Computed values

Task: estimate the rigid-ion Morse (force field) result for strontium zirconium titanium oxide (SrZrTi2O7) (C2).
Answer: lowest optical phonon frequency at Γ (imaginary shown as negative) 25.10 1/cm

Task: estimate the r²SCAN result for η-AuSn4 (Ccce) (+2.25% shear strain between [100] and [010]).
Answer: DOS within ~0.2 eV of EF 0.401 states/eV per atom and shear component of the stress tensor 0.211 GPa

Task: estimate the PBEsol+DMFT result for MnPtNi2 intermetallic (P4/mmm) (on the lattice of MnPtPd2).
Answer: largest long-lived d-shell local moment in the paramagnetic state 3.961 Bohr magnetons and maximum short-time (τ = 0) d-shell moment 4.058 Bohr magnetons

Q: What does LDA give for AuCd-type MoIr?
A: The volume is 14 Å^3/atom.
Experiment gives it a volume of 14.64 Å³/atom (diffraction).

Q: What does LAK give for K4Au2PBi (Amm2) (+2% uniaxial strain along [100])?
A: The me* is 0.46 m_e.

Q: What does PET-OMat-S+D3(BJ) (machine-learned potential) give for CsVN2 (Fd-3m) (-1% uniaxial strain along [110])?
A: The volume is 18 Å^3/atom.

Task: estimate the r²SCAN result for SrMnAl3 intermetallic (Pm-3m).
Answer: calculated density 3.658 g/cm³, mean nearest-neighbor separation 2.525 Å, a 4.664 Å and mean distance between the aluminum site and the 2 closest atoms 2.332 Å

Task: estimate the PET-OMat-S (machine-learned potential) result for TiZrBi intermetallic (P4/nmm) (on the lattice of ScZrBi).
Answer: C44 25.11 GPa and Poisson's ratio (Hill) 0.326

Q: What does GGA-PBEsol give for Au2InSn4 (R-3m)?
A: The lowest optical phonon frequency at Γ (imaginary shown as negative) is 31.84 1/cm.

Task: estimate the r²SCAN result for MnSn6 intermetallic (Cmcm).
Answer: longest Mn bond length in the first coordination shell 3.327 Å

Task: estimate the PET-OMat-S (machine-learned potential) result for Al3NiRu intermetallic (P3m1) (remark: without LO-TO splitting).
Answer: highest phonon wavenumber at q = 0 (without LO–TO splitting) 375 1/cm

Task: estimate the HSE06+D3 result for TeSe (P1) (-0.5% uniaxial strain along [100]).
Answer: volume 31 Å^3/atom

Task: estimate the HSE result for lithium lutetium niobium oxide (LiLu2NbO6) (P21/c) (-1.6% biaxial strain in the (010) plane).
Answer: longest Lu bond length in the first coordination shell 2.725 Å and (010) out-of-plane strain 0.992 %

Task: estimate the LDA result for Ga6N2P3As (P3m1) (remark: doubtful: it includes the strain energy of another functional's geometry).
Answer: E_f -0.3 eV/atom

Q: What does GGA-PBEsol give for rubidium scandium telluride (RbSc5Te8) (C2/m) (+2% uniaxial strain along [100])?
A: The E(ε) − E(0) is 1.507 meV atom⁻¹ and the σ_uniaxial (tensile > 0) is 0.823 GPa.

Task: estimate the SevenNet-0 (machine-learned potential) result for vanadium cadmium oxide (V4CdO10) (Amm2) (-0.75% uniaxial strain along [001]).
Answer: E(ε) − E(0) 0.110 meV atom⁻¹ and σ_uniaxial (tensile > 0) -0.304 GPa